According to DFT (PBEsol), Pb5Zr3Ti2O15 (Cm) (-1% uniaxial strain along [100]) has a volume of 13.6 Å³/atom.

According to revTPSS, rhombohedral TaBiBa2O6 ((0001) biaxial strain, ε = +1%) has a volume of 16.1 Å³/atom.

According to AM05, potarite (HgPd) has a volume of 17.0 Å³/atom. Measurements on HgPd (P4/mmm) find a volume of 16.95 Å³/atom (diffraction).

At the rev-vdW-DF2 level, marcasite-type ruthenium diantimonide ((001) biaxial strain, ε = +2%) shows a volume of 23.0 Å³/atom. As measured, unstrained RuSb2 (Pnnm) has a volume of 21.05 Å³/atom (diffraction).

According to MACE-MPA-0 (machine-learned potential), Mg4As2O9 (P-3) (P-3 order with 67% unlike pairs) has a volume of 10.2 Å³/atom.

At the PET-OMat-S (machine-learned potential) level, NaCoF3 (Cmcm) shows a volume of 11.9 Å³/atom. Experimentally, NaCoF3 (Pnma) has a volume of 11.83 Å³/atom (293 K, diffraction).

At the DFT (PBE) level, monoclinic Cr3Te4 ((010) biaxial strain, ε = -3%) shows a volume of 23.8 Å³/atom.

According to PET-OMat-S (machine-learned potential), Re3W (P4/mmm) has a volume of 15.4 Å³/atom.

At the PET-OMat-S (machine-learned potential) level, HfWO4 (Cmmm) (remark: doubtful: it relaxed to a cell whose proportions differ from the given one's by over 8%) shows a volume of 12.6 Å³/atom.

According to DFT (LDA), ZrHfN2 (P-6m2) has a volume of 11.3 Å³/atom.

At the DFT (PBEsol) level, gold monosulfide (AuS) (F-43m) shows a volume of 21.5 Å³/atom.

At the DFT (LDA) level, monoclinic zirconia (P21/c) shows a volume of 11.4 Å³/atom. In the lab, it shows a volume of 11.72 Å³/atom (diffraction).

At the PBE+D3(BJ) level, Sn3TiTe8 (P-3m1) shows a volume of 29.1 Å³/atom.

At the PBE+D3(BJ) level, AlB2N3 (P-6m2) (at 6 GPa) shows a volume of 9.2 Å³/atom.

According to DFT (r2SCAN), Sn2Pb2Se3Te (P4/mmm) has a volume of 29.9 Å³/atom.

According to DFT (PBE), Al10MoW (P312) (under uniaxial strain of -0.5% in the [11-20] direction) has a volume of 15.4 Å³/atom.